Computed values

We ran PW91 on NiFe in P6̄m2 and found that its density of states within about 0.4 eV of the Fermi energy is 1.044 states/eV per atom, its spin polarization ratio near the Fermi energy is -43.66 % and its maximum site-projected spin moment is 2.472 μ_B. Measurements on NiFe (alloy, Fm-3m) find an ordered moment of 2.6 μB (for Fe, neutron diffuse scattering).
When ZrSnSe₂S₂ in P2/m (periodic 2/2 multilayer) is calculated with DFT-LDA, the density of states within about 0.4 eV of the Fermi energy is 0.250 states/eV per atom.
We ran LAK on face-centered cubic titanium and found that its density of states within about 0.4 eV of the Fermi energy is 1.517 states/eV per atom, its orientationally averaged unscreened plasma frequency is 5.104 eV and its directionally averaged resistivity–mean free path product is 6.950 10⁻¹⁶ Ω m². Experimentally, Ti (P63/mmc) has a plasma energy of 2.52 eV (Drude fit by eye to infrared optical constants).
When Ga₂NAs in P3m1 is calculated with DFT-LDA, the density of states within about 0.4 eV of the Fermi energy is 0.135 states/eV per atom.
We ran DFT (PBE) on TaZrNbN₃ in P3m1 and found that its density of states within about 0.4 eV of the Fermi energy is 0.409 states/eV per atom.
When Sc₂Ag₄MgAl in P4/mmm (periodic 1/1 multilayer) is calculated with LDA (VWN), the density of states within about 0.4 eV of the Fermi energy is 0.520 states/eV per atom.
When ZrNbN₂ in P6̄m2 is calculated with DFT (PBE), the density of states within about 0.4 eV of the Fermi energy is 0.389 states/eV per atom.
When VNbO4 in I-4m2 is calculated with DFT (PBE), the density of states within about 0.4 eV of the Fermi energy is 0.488 states/eV per atom, the spin polarization ratio near the Fermi energy is 87.87 % and the maximum site-projected spin moment is 1.909 μ_B.
We ran DFT (PBEsol) on TaVNbCN2 in Amm2 (1 + 1 superlattice) and found that its density of states within about 0.4 eV of the Fermi energy is 0.305 states/eV per atom.
When tetragonal tungsten silicide is calculated with LAK, the density of states within about 0.4 eV of the Fermi energy is 0.088 states/eV per atom.
When NbSTe in R3m is calculated with r2SCAN+rVV10 (remark: doubtful), the density of states within about 0.4 eV of the Fermi energy is 0.731 states/eV per atom.
We ran DFT-LDA on LiMgBi in P4/nmm and found that its density of states within about 0.4 eV of the Fermi energy is 0.206 states/eV per atom.
We ran DFT (PBEsol) on bct elemental tin in I4/mmm and found that its density of states within about 0.4 eV of the Fermi energy is 0.545 states/eV per atom.
When bcc wolfram is calculated with DFT-LDA, the density of states within about 0.4 eV of the Fermi energy is 0.486 states/eV per atom.
When ZrTiSiGe in Pm (1 + 1 superlattice) is calculated with DFT (PBE), the density of states within about 0.4 eV of the Fermi energy is 0.388 states/eV per atom.
When CaSb₂ (calcium diantimonide) in Cmcm is calculated with DFT (PBE), the density of states within about 0.4 eV of the Fermi energy is 0.313 states/eV per atom.